At the DFT (r2SCAN) level, rhombohedral Co2Y2Zn15 (R-3m, No. 166) shows an electrons per atom (filled shells, Y 4d) of 2.9, a band centre from the Fermi level (filled shells, Y 4d) of -2.07 eV, an electrons per atom (filled shells, Co 3d) of 8.0, a band centre from the Fermi level (filled shells, Co 3d) of -2.01 eV, an electrons per atom (filled shells, Zn 3d) of 10 and a band centre from the Fermi level (filled shells, Zn 3d) of -7.70 eV.
At the r²SCAN+U shifted to the HSE06 gap level, perovskite CdO3V shows a calculated onset above band gap of 0.07 eV, an onset of direct absorption at 10 per μm of 2.71 eV, a direct absorption at 589 nm of 5.3 per μm and an efficiency of an ideal solar cell 0.5 μm thick by direct absorption of 22.6 %.
According to DFT (r2SCAN), orthorhombic Cu4In9Mg11 (Cmmm, No. 65) has a mean Bader basin volume (Mg) of 7.1 Å³, a mean Bader basin volume (Cu) of 25.5 Å³ and a mean Bader basin volume (In) of 34.3 Å³.
According to DFT (r2SCAN), Y3Sc2Mg2 (Cmmm) has a mean Bader charge (Y) of 0.72 e and a mean Bader charge (Mg) of -0.59 e.
According to DFT (r2SCAN), tetragonal Ag6Si2Y (P4/mmm, No. 123) has an electrons per atom (filled shells, Y 4d) of 2.2, a band centre from the Fermi level (filled shells, Y 4d) of -2.67 eV, an electrons per atom (filled shells, Ag 4d) of 9.8, a band centre from the Fermi level (filled shells, Ag 4d) of -5.08 eV, an electrons per atom (filled shells, Si 3p) of 3.2 and a band centre from the Fermi level (filled shells, Si 3p) of -3.69 eV.
At the r²SCAN+rVV10 level, monoclinic AgBaInTe3 (P21/m, No. 11) shows an elastic constant (C46) of 0.8 GPa.
According to DFT (r2SCAN), Zr2Ni3Ir3 (Pmmm) has a magnetisation of 0.17 T and a spin polarisation at Fermi level of -8 %.
At the DFT (r2SCAN) level, FeSi-type RhSi shows a states at the Fermi level of 0.12 per eV per atom.
At the hybrid DFT (HSE06) level, wurtzite ZnS (P63mc) shows a calculated band gap of 3.4 eV. As measured, it has a band gap of 3.91 eV (2H, 2 K, gap at Gamma).
At the r²SCAN+U level, BiFe2SnO6 (P1) shows a bulk over shear modulus of 2.65, a longitudinal sound speed of 5.59 km/s, a transverse sound speed of 2.80 km/s, a mean sound speed of 3.14 km/s, a Debye temperature of 405 K and a minimum lattice thermal conductivity of 1.2 W/(m K).
At the DFT (r2SCAN) level, monoclinic Ag7Al3Ca2 (P2/m, No. 10) shows a field gradient Vzz (Ca) of 1.90 ×10²¹ V/m², a field gradient's asymmetry (Ca) of 0.33, a quadrupole coupling size (Ca) of 1.87 MHz and a highest NQR line (Ca) of 0.397 MHz.
According to DFT (r2SCAN), Zn6Ga2Al (C2/m) has a nearest neighbours (Zn–Zn) of 2.50 Å, a nearest neighbours (Zn–Al) of 2.62 Å and a nearest neighbours (Zn–Ga) of 2.69 Å.
According to DFT (r2SCAN), Ba2NbN3 (C2/c) has a shear modulus of 31.1 GPa, a Young's modulus of 80.8 GPa, a Poisson ratio of 0.30, a density of 5.62 g/cm³, a hydrostatic bulk modulus of 66.3 GPa and a universal anisotropy index of 0.62.
At the r²SCAN+rVV10 level, trigonal CoSe2 (P-3m1, No. 164) shows a mean interband ε2 from 800 to 2500 nm of 25.
At the DFT (r2SCAN) level, tetragonal AlFe2Si (P4/mmm, No. 123) shows a formation energy of -0.3 eV/atom.
At the DFT (r2SCAN) level, h-C3Fe7 shows a bulk modulus of 245 GPa. In experiments on it, the bulk modulus is 186 GPa (hexagonal, ferromagnetic, 300 K, powder XRD in diamond-anvil cell).
According to DFT (r2SCAN), hcp Lu has an interband ε2 (3 eV) of 13 and an interband ε2 (5 eV) of 3.0.
According to DFT (r2SCAN), hexagonal CaCu3Ga2 (P6/mmm, No. 191) has a shear modulus of 45.2 GPa, a Young's modulus of 117 GPa, a Poisson ratio of 0.29, a density of 6.44 g/cm³, a hydrostatic bulk modulus of 91.7 GPa and a universal anisotropy index of 0.41.
According to DFT (r2SCAN), monoclinic Ir2Mg3Sr4 (C2/m, No. 12) has an elastic constant (C11) of 49.7 GPa, an elastic constant (C12) of 25.9 GPa, an elastic constant (C13) of 12.9 GPa, an elastic constant (C22) of 65.6 GPa, an elastic constant (C23) of 18.7 GPa and an elastic constant (C33) of 41.4 GPa.
According to r²SCAN+rVV10, triclinic BrCl6HV (P1, No. 1) has a field gradient Vzz (V) of 12.1 ×10²¹ V/m², a field gradient's asymmetry (V) of 0.09, a quadrupole coupling size (V) of 15.2 MHz, a highest NQR line (V) of 3.26 MHz, a field gradient Vzz (H) of 2.32 ×10²¹ V/m² and a field gradient's asymmetry (H) of 0.02.
At the DFT (r2SCAN) level, monoclinic Ac2CFe2Si2 (C2/m, No. 12) shows a calculated band gap of 0.0 eV.
According to DFT (r2SCAN), orthorhombic Ag2Pd3Sn (Cmmm, No. 65) has a nearest neighbours (Pd–Sn) of 2.72 Å and a nearest neighbours (Pd–Ag) of 2.80 Å.
At the DFT (r2SCAN) level, GdCrON (Pca21) shows a field gradient Vzz (Gd) of 12.3 ×10²¹ V/m², a field gradient's asymmetry (Gd) of 0.79, a quadrupole coupling size (Gd) of 377 MHz, a highest NQR line (Gd) of 207 MHz, a field gradient Vzz (Cr) of -3.21 ×10²¹ V/m² and a field gradient's asymmetry (Cr) of 0.27.
At the DFT (r2SCAN) level, tetragonal AgF11Rh2 (I4/mcm, No. 140) shows a shear modulus of 9.5 GPa, a Young's modulus of 26.3 GPa, a Poisson ratio of 0.39, a density of 4.31 g/cm³, a hydrostatic bulk modulus of 37.5 GPa and a universal anisotropy index of 11.